DFT results

CsK2Li3Se3O12 (Imm2)
functional: PBEsol+D3(BJ)
calculated VBM–CBM gap: 4.1 eV

SrAg2 (C2/c)
functional: optPBE-vdW
calculated VBM–CBM gap: 0.0 eV

In3GaAl2AsP5 (Cm)
functional: HSE06
calculated VBM–CBM gap: 2.1 eV

PdAg4Sn, (100)-oriented slab, with a thickness of about 9 Å, orientation given in the ordered crystal's own axes
functional: PBEsol
unit-cell edge length a: 4.264 angstrom
b-axis lattice constant: 5.564 angstrom
average nearest-neighbor distance ⟨d_NN⟩: 2.739 angstrom
distance between the outermost atomic planes: 6.941 angstrom

(0001)-oriented V2WMo2 surface (R-3m), 8.9 Å slab
functional: MS-B86bl
remark: doubtful: it includes the strain energy of another functional's geometry
surface energy σ: 3.3 J/m²

VGe2 (I4/mmm), neutral B interstitial, 27-atom cell, V-rich
functional: PBEsol
formation energy E_f: 1.1 eV

Ba2CoVO6 (Fm-3m)
functional: PBEsol
remark: doubtful: the run may have ended in a false, metastable or unconverged electronic or spin state
magnetic moment: 0.3 μB/atom

ScTiIr, (001)-oriented slab, with a thickness of about 8 Å, orientation given in the ordered crystal's own axes
functional: r²SCAN
electronic DOS in a window of about ±0.2 eV centered on the Fermi energy: 1.035 states/eV per atom

Mg2TaPt3 (P4/mmm), Cd dopant on a Mg site, site fraction 1/8
functional: WC
electronic DOS in a window of about ±0.4 eV centered on the Fermi energy: 0.429 states/eV per atom

Ba3Ir4Ge16 (Fmmm), Sr dopant on a Ba site (18-fold site), site fraction 1/6
functional: r²SCAN
substitution energy E_sub: 0.3 eV

Nb2WMo4 (R3m), Ta dopant on a Nb site (site 1 of 2), site fraction 1/8
functional: HSE06
electronic DOS in a window of about ±0.4 eV centered on the Fermi energy: 0.392 states/eV per atom

Al5P2AsSb2 (Imm2), neutral As-on-Sb antisite defect, 70-site supercell, all Δμ = 0 relative to the elemental phases
functional: PET-OMAD-S+D3(BJ) (machine-learned potential)
formation energy E_f: -0.7 eV

Ti3PdPt2In3 (P-6)
functional: BEEF-vdW
remark: doubtful: the cell and its end members may not have kept one structure
ΔH_mix relative to TiPdIn (P-62m) and TiPtIn (P-62m): 9.940 meV/atom

CaCuAs (I41md)
functional: HSE06
electronic DOS in a window of about ±0.4 eV centered on the Fermi energy: 0.130 states/eV per atom

Ca4MnCu5Ni2As8 (I-42m)
functional: PBEsol
volume: 17 Å³/atom

Cr5Fe3 (Cmmm), (010) surface, 3.9 Å film
functional: LDA
electronic DOS in a window of about ±0.2 eV centered on the Fermi energy: 1.129 states/eV per atom
spin polarisation in the vicinity of the Fermi level: -26.76 %
largest on-site spin moment: 2.699 μ_B

(1 0 0)-oriented Mg2AgAlSe4 surface (I-42m), 11.9 Å slab
functional: HSEsol
calculated E_g^dir: 2.130 eV

W3MoS2Se6 (P-6m2), neutral Mo interstitial, 36-atom cell, from the pure elements
functional: LDA
remark: doubtful: it includes the strain energy of another functional's geometry
formation energy E_f: 2.5 eV

(0 1 0)-oriented La6C2N surface (C2/m), 3.6 Å slab
functional: PBEsol
electronic DOS in a window of about ±0.2 eV centered on the Fermi energy: 1.407 states/eV per atom

(11-20)-oriented CsReCl6 surface (R-3), 9.3 Å slab
functional: r²SCAN
magnetic moment: 0.2 μB/atom

Ba3SmInS6 (R-3c), Hg dopant on an In site, site fraction 1/4
functional: PBEsol
total spin moment per cell: 19 μ_B
largest on-site spin moment: 5.215 μ_B

TiCu2Al4 (R3m), Zr dopant on a Ti site, site fraction 1/4
functional: PBEsol
substitution energy E_sub: 0.3 eV

Ti5Ga2Sn (Fmmm), neutral Sn-on-Ti antisite defect (site 3 of 3), 32-site supercell, all Δμ = 0 relative to the elemental phases
functional: HSE06
remark: doubtful: it includes the strain energy of another functional's geometry
formation energy E_f: 1.0 eV

chalcopyrite CuBS2, Ni dopant on a B site, site fraction 1/10
functional: HSE06
calculated widest DOS gap near the Fermi level E_F: 1.641 eV
calculated E_LUMO − E_HOMO: 0.204 eV
total spin moment per cell: 3 μ_B
largest on-site spin moment: 1.440 μ_B
expt.: CuBS2 (I-42d): optical gap = 3.61 eV (at an unstated temperature, by diffuse reflectance, on a powder)

(1 0 0)-oriented InGaAl2P4 surface (I-42m), 13.9 Å slab
functional: optB88-vdW
E_vac − E_CBM: 4.3 eV

Sr6In2NF (Fm-3m), Sn dopant on an In site, site fraction 1/8
functional: HSE06
remark: doubtful: it includes the strain energy of another functional's geometry
substitution energy E_sub: -1.1 eV

Ti8C3N2 (C2/m), neutral Ti vacancy (next to 2 C and 1 N), 26-atom cell
functional: PBEsol
electronic DOS in a window of about ±0.4 eV centered on the Fermi energy: 0.524 states/eV per atom

(1 1 0)-oriented ordered Hf0.5Ti0.5Se2 surface (Imma), 5.2 Å slab
functional: HSE06
calculated VBM–CBM gap: 1.6 eV

In3GaTeSe2S (Pm)
functional: PET-OMAD-S+D3(BJ) (machine-learned potential)
modulus of rigidity (Hill average): 17.12 GPa
VRH Young's modulus: 43.84 GPa
highest zone-center phonon frequency of the computed cell: 308.0 cm⁻¹
ΔH_mix relative to In4TeSe2S (Pm) and Ga4TeSe2S (Pm): -1.859 meV/atom
Poisson's ratio (Voigt–Reuss–Hill average): 0.280

Mg2AuAg (P4/mmm), neutral Mg vacancy, 32-atom cell, from the pure elements
functional: PBEsol
formation energy E_f: 1.7 eV

Pd5Al2 (C2/c), Ag substituting for Pd (12-fold site), 1 in 20
functional: r²SCAN
electronic DOS in a window of about ±0.4 eV centered on the Fermi energy: 0.331 states/eV per atom

Ag2AlAsS4 (P1)
functional: PBEsol
unit-cell edge length a: 5.026 angstrom
b-axis lattice constant: 5.967 angstrom
length of lattice vector c: 6.432 angstrom